AgBC$_4$N$_4$ in P$\bar{4}$3m, -1.6% equibiaxial strain in (001) | LDA | total energy per atom referenced to zero strain 0.194 meV atom⁻¹ | avg. in-plane stress (+ = tension) -0.111 GPa
C$_{38}$H$_{52}$N$_2$Te$_2$ in P$\bar{1}$ | r²SCAN+D4 (remark: doubtful: it includes the strain energy of another functional's geometry) | ΔE$_f$ -0.11 eV atom⁻¹
InGa6P4As3 in R3m | r²SCAN50 | calculated smallest direct gap 3.967 eV
MoVTi$_3$C$_5$ in Cm | r2SCAN | length of lattice vector a 9.583 angstrom | b lattice parameter 4.297 angstrom | c-axis lattice parameter 6.768 angstrom | theoretical density 5.895 g cm⁻³ | average nearest-neighbor distance 2.109 angstrom | angle between the a and c axes of the conventional cell 134.9 deg
In$_2$ZnAg in R$\bar{3}$m | LDA (remark: doubtful) | mean carrier speed at the Fermi energy 9.627 10⁵ m/s
FePt in R-3m | PBEsol | average volume per atom 13.5 A^3/atom; vs expt.: FePt (P4/mmm): volume 13.80 Å³/atom (diffraction)
VOCl, isolated sheet, biaxial in-plane strain ε = +1.2% | PET-OMat-S (machine-learned potential) | total energy per atom referenced to zero strain 2.698 meV atom⁻¹ | average in-plane stress σ$_{2D}$ (+ tensile, − compressive) 1.630 N/m
Au2HfS2Se in C2/m | PET-OMAD-S (machine-learned potential) | average volume per atom 23.8 A^3/atom